MgHfN2 (I41/amd) was studied in r2SCAN, where its formation enthalpy equals -1.7 eV/atom. trigonal Ga5Al3TeSe7 (P3m1, no. 156) was studied in PET-OMat-S+D3(BJ) (machine-learned potential), where its K0 equals 30 GPa. Within TPSS, rhombohedral magnesium hafnate (R3c, no. 161) is found to have a calculated band gap of 5.3 eV. zircon-type hafnium silicate ((110) biaxial strain, ε = +2%) was studied in PBEsol, where its energy difference ΔE with respect to the unstrained lattice equals 8.756 meV per atom and its direction-averaged in-plane stress σip (positive for tension) equals 6.422 GPa. Within HSE06, trigonal MgYAu2Cd2 (P-3m1, no. 164) is found to have an average volume per atom of 21 Å^3/atom. HgGePAs (I212121) (on the lattice of CdGePAs) was studied in r2SCAN, where its nearest-neighbor distance averaged over all atoms equals 2.429 angstrom and its average nearest-neighbor distance at the 4-coordinate Hg site equals 2.600 angstrom. Within LDA, CSi3 (P-3m1) is found to have an electronic DOS in a window of about ±0.2 eV centered on the Fermi energy of 0.192 states/eV per atom. Within SCAN0, tetragonal Zn3SnTe4 (I-42m, no. 121) is found to have an average volume per atom of 32 Å^3/atom. rhombohedral cadmium selenide (R3m, no. 160) (-3% axial strain along [1-100] at fixed cross-section) was studied in PET-MAD-S 1.6 (machine-learned potential), where its lowest zone-center optical phonon frequency (negative if imaginary) equals 21.99 cm⁻¹. monoclinic NbWGe2Si2 (C2/m, no. 12) was studied in PBEsol, where its longitudinal sound velocity vl (polycrystalline) equals 6.583 km s⁻¹, its polycrystalline shear wave velocity equals 4.102 km s⁻¹ and its θD from the mean sound velocity equals 550.1 K. Within r2SCAN, hexagonal TiGaB (P-6m2, no. 187) is found to have a lowest zone-center optical phonon frequency (negative if imaginary) of 79.73 cm⁻¹. Measurements on unstrained Ti2Pd (I4/mmm) find a volume of 16.00 Å³/atom (diffraction). Within PBEsol, MoSi2-type Ti2Pd ((100) biaxial strain, ε = -1.5%) is found to have an average volume per atom of 15 Å^3/atom. hexagonal TaRu2 (P63/mmc, no. 194) was studied in PET-OMat-S (machine-learned potential) (remark: without LO-TO splitting), where its highest Γ-point phonon frequency equals 222 cm⁻¹. Within SCAN+rVV10, rhombohedral KMg2Cd2P3 (R-3m, no. 166) is found to have an average volume per atom of 23 Å^3/atom. rhombohedral Na4HgSb2 (R-3m, no. 166) was studied in PBEsol, where its electron band mass equals 0.17 m_0. Within r2SCAN, spinel cadmium indate (+2% (110) biaxial strain, out-of-plane dimension fixed) is found to have an energy difference ΔE with respect to the unstrained lattice of 11.04 meV per atom and a direction-averaged in-plane stress σip (positive for tension) of 6.096 GPa. When YPb2 (Cmcm) is measured, the volume is 27.77 Å³/atom (diffraction). orthorhombic YPb2 (Cmcm, no. 63) was studied in HSEsol+SOC, where its average volume per atom equals 27 Å^3/atom. Within PBEsol, tetragonal MoAl4 (I4/m, no. 87) (remark: without LO-TO splitting) is found to have a highest Γ-point phonon frequency of 376 cm⁻¹. hexagonal ScAuO2 (P63/mmc, no. 194) was studied in LDA, where its average volume per atom equals 13 Å^3/atom. Within PET-OMAD-S (machine-learned potential), tetragonal Mg3Cu2In (P4/mmm, no. 123) is found to have a formation enthalpy of -0.1 eV/atom. Within PBEsol, trigonal NbTaMo4 (P3m1, no. 156) is found to have an average volume per atom of 16 Å^3/atom. Within HSE06, tetragonal AgInGeS4 (I-4, no. 82) is found to have a calculated band gap of 2.7 eV. Within rVV10, orthorhombic B4Se4ClF3 (Amm2, no. 38) is found to have a formation enthalpy of -1.0 eV/atom. Within vdW-DF2, CaMn2O8 (P-3m1) is found to have a formation enthalpy of -1.9 eV/atom.